crystal, space group, system, functional, remark, ionization energy [eV], experiment
Sn3GeS4Se4, -, sheet, RPBE+D3, doubtful, 5.89, -
BrCrO, Pmmn, "two-dimensional structure, thickness of 2 layers", r2SCAN+rVV10, -, 5.97, -
Ge2Se2SnTe, P3m1, "(11-20) surface plane, thickness t = 4.2 Å", HSE06@PBE, -, 5.28, -
Ga2SeTe, P63mc, "two-dimensional structure, thickness of 2 layers", PBE+D3(BJ), doubtful, 4.80, -
Mo3Se5S, -, sheet, WC, doubtful, 5.57, -
CdHgTe2, P3m1, "(11-20) surface plane, thickness t = 9.2 Å", PBEsol+D3(BJ), -, 5.14, -
rhombohedral BiI3, -, "two-dimensional structure, layer count 1", PBE+D3(BJ), -, 6.45, "BiI3 (R-3): ionisation energy = 6 eV (film, ultraviolet photoelectron spectroscopy)"
Al2As5BIn2, Cm, "(010) surface plane, thickness t = 6.0 Å", LDA, -, 5.14, -